Experiment gives NiSi (Pnma) a highest zone-centre phonon of 398 cm⁻¹ (film, Raman scattering at room temperature).
Task: estimate the PET-OMAD-S (machine-learned potential) result for B20 nickel monosilicide (remark: without LO-TO splitting).
Answer: highest optical phonon frequency at Γ 380 cm⁻¹

Task: estimate the MACE-MPA-0 (machine-learned potential) result for ordered Mg₀.₂₅Hg₀.₇₅Se₀.₇₅Te₀.₂₅ (P3m1) (remark: without LO-TO splitting).
Answer: highest optical phonon frequency at Γ 250 cm⁻¹

Task: estimate the PBEsol result for CsMgAgS2 (Cmme) (+3% biaxial strain in the (010) plane, other dimensions held) (remark: without LO-TO splitting).
Answer: highest optical phonon frequency at Γ 364 cm⁻¹

Q: What does PET-OMat-S (machine-learned potential) give for NiAgIn₄ (P4/mmm) (under 1.5 GPa) (remark: without LO-TO splitting)?
A: The highest optical phonon frequency at Γ is 182 cm⁻¹.

Q: What does r²SCAN give for Ga₄Al₃As₃Sb₄ (R3m) (keeping the Ga₄Al₃P₃Sb₄ lattice) (remark: without LO-TO splitting)?
A: The highest optical phonon frequency at Γ is 386 cm⁻¹.

Task: estimate the HSE06 result for Pt2SeS (Fmmm) (-2.25% uniaxial strain along [100], other dimensions held) (remark: without LO-TO splitting).
Answer: highest optical phonon frequency at Γ 419 cm⁻¹

Q: What does HSE06 give for rock salt zirconium nitride (Fm3̄m) (under biaxial strain of -1.6% in the (111) plane) (remark: without LO-TO splitting)?
A: The highest optical phonon frequency at Γ is 527 cm⁻¹.

Q: What does PET-OMAD-S (machine-learned potential) give for Al₃NP₂ (P6₃mc) (remark: without LO-TO splitting)?
A: The highest optical phonon frequency at Γ is 702 cm⁻¹.

Q: What does MACE-MPA-0 (machine-learned potential) give for YAg₂Al₃ (P6/mmm) (remark: without LO-TO splitting)?
A: The highest optical phonon frequency at Γ is 361 cm⁻¹.

Q: What does rVV10 give for ZrPtSSe₃ (Pm) (remark: without LO-TO splitting)?
A: The highest optical phonon frequency at Γ is 365 cm⁻¹.

Q: What does PET-OMat-S (machine-learned potential) give for ordered Ba₀.₅Sr₀.₅SnSe₂ (P2/m) (remark: without LO-TO splitting)?
A: The highest optical phonon frequency at Γ is 143 cm⁻¹.

Q: What does rVV10 give for HgF (I4/mmm) (remark: without LO-TO splitting)?
A: The highest optical phonon frequency at Γ is 315 cm⁻¹.